EAM (force field) run on monoclinic Mg2Pd5Ag3Au2 (Cm), at a pressure of 7.5 GPa finished: volume = 15.7 Å³/atom
MACE-MPA-0 (machine-learned potential) run on Ba4IrS6 (R-3c) finished: volume = 28.0 Å³/atom
PBEsol run on monoclinic Co2Ag2Ru3 (Cm) finished: volume = 13.5 Å³/atom
MACE-MPA-0 (machine-learned potential) run on rhombohedral PbCrF6 (R-3m) finished: volume = 13.7 Å³/atom
r2SCAN+rVV10 run on tetragonal Zr2PdNiCu2In2 (P-4m2) finished: volume = 16.3 Å³/atom
HSE06 run on monoclinic La4Co4AlGa (C2) (remark: doubtful: it relaxed to a cell whose proportions differ from the given one's by over 8%) finished: volume = 20.2 Å³/atom
MACE-MPA-0 (machine-learned potential) run on rhombohedral LaLuCu2O6 (R32) finished: volume = 11.3 Å³/atom
r²SCAN run on hexagonal Hf4CrC2Te (P-6m2) (remark: doubtful) finished: volume = 17.0 Å³/atom
r²SCAN run on monoclinic Ga4NP2As (Cm) finished: volume = 18.3 Å³/atom
PET-MAD-S 1.6+D3(BJ) (machine-learned potential) run on monoclinic C6H3F3 (C2/c), at a pressure of 2 GPa finished: volume = 9.4 Å³/atom; vs experiment: C6H3F3 (C2/c) at ambient pressure: volume 11.65 Å³/atom (233 K, diffraction)
LDA run on rhombohedral SrPdBr6 (R-3) finished: volume = 27.8 Å³/atom
PET-OMat-S (machine-learned potential) run on MgCoSn2 (Cmcm) finished: volume = 19.6 Å³/atom
r2SCAN-L run on hcp Ni (P63/mmc), -1.5% uniaxial strain along [0001] finished: volume = 10.7 Å³/atom; vs experiment: unstrained Ni (Fm-3m): volume 10.94 Å³/atom (diffraction)
r2SCAN+D3(BJ) run on triclinic C38H40Cl6N6O2S2 (P-1), at a pressure of 2 GPa (remark: doubtful: the cell isn't fully relaxed) finished: volume = 9.5 Å³/atom; vs experiment: C38H40Cl6N6O2S2 (P-1) at ambient pressure: volume 11.05 Å³/atom (173 K, diffraction)
PET-OMat-S (machine-learned potential) run on trigonal NbWAl10 (P312) finished: volume = 15.8 Å³/atom
r²SCAN run on hexagonal Nb4ZnC2As (P-6m2), +0.75% equibiaxial strain in (0001) finished: volume = 14.6 Å³/atom